{"compound": "half-Heusler CuMgSb", "system": "(001)-plane biaxial strain: +0.75%", "measured": "unstrained CuMgSb (F-43m): volume = 19.55 Å³/atom (diffraction)", "method": "DFT (PBEsol)", "volume [Å³/atom]": 19.7}
{"compound": "ordered AlP₀.₅Sb₀.₅", "space_group": "P4̄m2, tetragonal", "method": "SevenNet-0 (machine-learned potential)", "volume [Å³/atom]": 24.8}
{"compound": "SnZrO3", "space_group": "R3m", "system": "-1% biaxial strain in the (0001) plane", "method": "PET-MAD-S 1.6+D3(BJ) (machine-learned potential)", "volume [Å³/atom]": 14.4}
{"compound": "WMoSi4", "space_group": "P2", "system": "+1.5% biaxial strain in the (001) plane", "method": "DFT (PBEsol)", "volume [Å³/atom]": 13.5}
{"compound": "Ni₂Pt₂CoSi₄", "space_group": "P3m1, trigonal", "method": "DFT (PBE)", "volume [Å³/atom]": 14.4}
{"compound": "ZrO₂ (zirconia)", "space_group": "P4₂/nmc, tetragonal", "system": "under uniaxial strain of +2% in the [001] direction", "measured": "unstrained ZrO2 (P42/nmc): volume = 11.13 Å³/atom (diffraction)", "method": "CHGNet 0.3.0 (machine-learned potential)", "volume [Å³/atom]": 11.9}
{"compound": "AlPtRuTi", "space_group": "P4mm, tetragonal", "method": "TPSS", "volume [Å³/atom]": 14.5}
{"compound": "Ni₃PdSi₄", "space_group": "Pm, monoclinic", "system": "(001)-plane biaxial strain: +1.5%", "method": "PET-OMat-S (machine-learned potential)", "volume [Å³/atom]": 13.0}
{"compound": "TlZn₃PAs₂", "space_group": "P6̄m2, hexagonal", "method": "DFT (PBEsol)", "volume [Å³/atom]": 21.1}
{"compound": "CdSnSSe", "space_group": "P4/mmm", "system": "at 4 GPa", "method": "DFT (PBEsol)", "volume [Å³/atom]": 21.8}
{"compound": "SnGe", "space_group": "Imm2", "method": "MACE-MPA-0 (machine-learned potential)", "volume [Å³/atom]": 29.1}
{"compound": "ordered Sn₀.₂₅Ge₀.₇₅O₂", "space_group": "Pmmm, orthorhombic", "method": "rigid-ion Morse (force field)", "volume [Å³/atom]": 10.0}
{"compound": "TlGeI₃", "space_group": "R3m, rhombohedral", "method": "PET-OMat-S (machine-learned potential)", "volume [Å³/atom]": 46.4}
{"compound": "Al₄NiPt₂Ir", "space_group": "Pmm2, orthorhombic", "method": "DFT (PBEsol)", "volume [Å³/atom]": 13.5}
{"compound": "As2O5", "space_group": "Fdd2", "system": "-2.4% biaxial strain in the (100) plane", "measured": "unstrained As2O5 (P212121): volume = 12.07 Å³/atom (diffraction)", "method": "DFT (LDA)", "volume [Å³/atom]": 13.7}
{"compound": "HgPtAs", "space_group": "P4/nmm", "system": "at 1.5 GPa", "method": "PBE+SOC", "volume [Å³/atom]": 19.0}
{"compound": "BiAuHg₂", "space_group": "F4̄3m, cubic", "system": "6 GPa", "method": "DFT (r2SCAN)", "volume [Å³/atom]": 22.3}
{"compound": "ordered In₀.₄Ga₀.₆P₀.₂Sb₀.₈", "space_group": "R3m, rhombohedral", "system": "(101̄0)-plane biaxial strain: -2%", "method": "PET-MAD-S 1.6 (machine-learned potential)", "volume [Å³/atom]": 28.8}
{"compound": "ordered W₀.₅Mo₀.₅SSe", "space_group": "P6̄m2, hexagonal", "method": "MACE-MPA-0+D3(BJ) (machine-learned potential)", "volume [Å³/atom]": 19.2}
{"compound": "VTaLi₂O₆", "space_group": "R3, rhombohedral", "system": "under uniaxial strain of +3% in the [0001] direction", "method": "optB88-vdW", "volume [Å³/atom]": 10.4}
{"compound": "CSiO₄", "space_group": "I4₁md, tetragonal", "method": "PET-OMat-S (machine-learned potential)", "volume [Å³/atom]": 9.8}
{"compound": "HfTiSi4", "space_group": "Amm2", "method": "DFT (PBEsol)", "volume [Å³/atom]": 15.0}
{"compound": "ReWO₆", "space_group": "P4/mmm, tetragonal", "system": "7.5 GPa", "method": "vdW-DF-cx", "volume [Å³/atom]": 13.2}
{"compound": "SnZnCdO₄", "space_group": "Pmc2₁, orthorhombic", "method": "DFT (PBEsol)", "volume [Å³/atom]": 11.9}
{"compound": "ordered Ta₀.₅Nb₁.₅CN", "space_group": "Cm, monoclinic", "system": "under uniaxial strain of -2% in the [010] direction", "method": "PET-OMat-S (machine-learned potential)", "volume [Å³/atom]": 13.0}
{"compound": "Ge5Si9", "space_group": "R3m", "system": "-0.75% uniaxial strain along [0001]", "method": "GFN1-xTB (tight binding)", "volume [Å³/atom]": 22.7}
{"compound": "WTiO₅", "space_group": "Amm2, orthorhombic", "method": "PET-MAD-S 1.6 (machine-learned potential)", "volume [Å³/atom]": 12.9}
{"compound": "ordered Hf₀.₆Zr₀.₄N", "space_group": "R3̄m, rhombohedral", "system": "(0001)-plane biaxial strain: +2%", "method": "PET-MAD-S 1.6 (machine-learned potential)", "volume [Å³/atom]": 12.1}
{"compound": "YBaAs", "space_group": "I4/mmm, tetragonal", "system": "(110)-plane biaxial strain: -1%", "method": "AM05", "volume [Å³/atom]": 27.0}
{"compound": "γ-CuI", "space_group": "F-43m", "measured": "volume = 29.08 Å³/atom (diffraction)", "method": "GFN1-xTB (tight binding)", "volume [Å³/atom]": 29.7}
{"compound": "ordered P₂Se₀.₅S₂.₅", "space_group": "Cm, monoclinic", "system": "1 GPa", "method": "DFT (LDA)", "volume [Å³/atom]": 17.7}
{"compound": "VTaSe₅", "space_group": "Pm, monoclinic", "system": "6 GPa", "method": "PBE+D3(BJ)", "volume [Å³/atom]": 20.3}